DFT results

When Sb2C6AsF9 in Pm is calculated with r²SCAN+rVV10, the density is 3.73 g/cm³, the energy above competing phases is 33 meV/atom and the cohesive energy is 5.09 eV/atom.
When PaIrSn in F-43m is calculated with r2SCAN, the calculated least direct gap is 0.44 eV.
When Bi₆Cr₂O₁₅ in Ccc2, No. 37 is calculated with r²SCAN+rVV10, the volume is 15.4 Å³ per atom.
We ran r²SCAN+U on Mn₂O₃ in Ibca, No. 73 and found that its net moment is 1.60 μB per atom.
We ran r²SCAN+U on BeCr₂O₄ in Fd3̄m, No. 227 and found that its shear modulus is 126 GPa and its Young's modulus is 315 GPa.
We ran rev-vdW-DF2 on Lu₄O₄TeSe in P3̄m1, No. 164 and found that its volume is 17.1 Å³ per atom.
When CsLiFe2S4 in Cm is calculated with r2SCAN, the volume is 28.4 Å³ per atom.
When LuAlO3 (perovskite, Pnma) is measured, the density is 8.3 g/cm³ (single crystal, Ce-activated). We ran HSE06 on LuAlO₃ in Ia3̄, No. 206 and found that its calculated least direct gap is 6.38 eV, its density is 7.36 g/cm³ and its energy above competing phases is 43 meV/atom.
We ran HSE06 on Cs2CuAuO2 in Fmmm and found that its calculated band gap is 2.47 eV.
When Nd₂CrO₄ in I4/mmm, No. 139 is calculated with r2SCAN (remark: 4f moments left out), the net moment is 0.00 μB per atom.
We ran r2SCAN on CsLiNpS₃ in Cmcm, No. 63 and found that its energy of formation is -1.80 eV per atom.
We ran r2SCAN on MnRh₂Al₄ in R3̄m, No. 166 and found that its density is 5.93 g/cm³, its energy above competing phases is -8 meV/atom, its cohesive energy is 4.88 eV/atom and its states at Fermi level is 0.28 per eV per atom.
Experiment gives ZnIn2S4 (Fd-3m) a band gap of 2.4 eV (spinel, 80 K, photoluminescence and resonant Raman). When cubic ZnIn₂S₄ in Fd3̄m, No. 227 (start: r²SCAN) is calculated with GW (G0W0@r²SCAN), the calculated band gap is 2.66 eV.
We ran r2SCAN on GdAg₆In in Fm3̄m, No. 225 and found that its density is 9.83 g/cm³, its energy above competing phases is 203 meV/atom, its cohesive energy is 2.94 eV/atom and its states at Fermi level is 0.35 per eV per atom.
When Cu₂ZrCl₆ in R3̄, No. 148 is calculated with HSE06+D3, the calculated least direct gap is 3.21 eV, the density is 3.53 g/cm³ and the energy above competing phases is 10 meV/atom.
We ran r²SCAN+rVV10 on Rb2AgCoCl6 in Fm-3m and found that its density is 3.87 g/cm³, its energy above competing phases is 8 meV/atom and its cohesive energy is 3.24 eV/atom.
We ran PBE on tetragonal Mn2PtSn in I-4m2 and found that its energy of formation is -0.14 eV per atom.
When NaLi₃(SO₄)₂ in P1, No. 1 is calculated with HSE06, the calculated band gap is 7.53 eV.
When Tl₂CaThTe₄ in I4̄2m, No. 121 is calculated with HSE06, the calculated band gap is 1.01 eV.
When NOCl in Pnma is calculated with HSE06+D3, the calculated least direct gap is 3.59 eV, the density is 1.79 g/cm³ and the energy above competing phases is 167 meV/atom.
When UTa₂B₆ in P6/mmm, No. 191 is calculated with r2SCAN, the shear modulus is 239 GPa and the Young's modulus is 553 GPa.
When the (110) face of AgAuZn₂ in Fm3̄m, No. 225 is calculated with r2SCAN, the work function is 4.72 eV.
When Co₂Ge₃Se₈ in I4̄, No. 82 is calculated with r2SCAN, the energy of formation is -0.30 eV per atom.
When ZrPdAuZn in P4/nmm, No. 129 is calculated with PBE, the energy of formation is -0.56 eV per atom.
We ran r2SCAN on LiTbMg₄ in F4̄3m, No. 216 (remark: 4f moments left out) and found that its net moment is 0.00 μB per atom.
When Ni3TeO6-type Mn₂ScSbO₆ is calculated with HSE06, the calculated least direct gap is 3.65 eV.
When BaCu₂O₃ in P4₁2₁2, No. 92 is calculated with r2SCAN, the spin polarisation of a current along its best direction is 0.0 %, the largest altermagnetic splitting is 0.00 eV, the mean altermagnetic splitting is 0.000 eV and the lead of the best altermagnetic order over the best other is -5.3 meV per magnetic atom.
We ran PBE on Ti3Ni7Al5 in R3m and found that its energy of formation is -0.56 eV per atom.
We ran r²SCAN+D4 on CdThBr₆ in R3, No. 146 and found that its energy of formation is -1.60 eV per atom.
When Cd0.25Zn0.75S (alloy, P63mc) is measured, the band gap is 3.2 eV (film, optical absorption). We ran HSE06 on CdZn₃S₄ in P4̄3m, No. 215 and found that its calculated band gap is 2.99 eV.
We ran PBE+U on Rb₂Cr₃O₆ in P3̄1m, No. 162 and found that its density is 4.52 g/cm³ and its states at Fermi level is 0.25 per eV per atom.
When KCuMo₂O₈ in C2/m, No. 12 is calculated with r2SCAN, the density is 3.49 g/cm³, the energy above competing phases is 81 meV/atom and the cohesive energy is 5.00 eV/atom.